DFT results

Compound & Symmetry & Case & Theory & Average volume per atom [A^3/atom] & expt. \\
\hline
InAl$_{7}$ & P4/mmm & - & DFT (PBEsol) & 17.4 & - \\
PbSnS2 & Pmc21 & - & DFT (LDA) & 23.6 & - \\
TmCo₂Si₂ & I4/mmm & - & MACE-MPA-0 (machine-learned potential) & 14.4 & - \\
rutile NbO$_{2}$ & - & pressurized to 8 GPa & DFT (PBE) & 11.9 & NbO2 (I41/a) at ambient pressure: volume = 11.72 Å³/atom (diffraction) \\
SrAgSF & P4/nmm & -3.6% uniaxial strain along [001] & PET-OMAD-S (machine-learned potential) & 17.9 & - \\
ZrSi$_{4}$CGe$_{4}$ & R3m & - & DFT (PBEsol) & 19.8 & - \\
CdMgS$_{2}$ & R3m & - & PET-OMAD-S (machine-learned potential) & 23.6 & - \\
Li$_{2}$PbMgP$_{2}$O$_{8}$ & P-3 & - & SevenNet-0 (machine-learned potential) & 11.2 & - \\